Calculated properties

Experimentally, unstrained Ta (Im-3m) has a volume of 18.06 Å³/atom (diffraction). With r2SCAN, we obtain for bcc Ta (-1.5% biaxial strain in the (001) plane) a volume per atom of 17.8 Å³ per atom. In experiments on unstrained PtS (P42/mmc), the volume is 18.36 Å³/atom (diffraction). Calculations on tetragonal PtS (-3% biaxial strain in the (001) plane) with PBE yield a volume per atom of 18.3 Å³ per atom.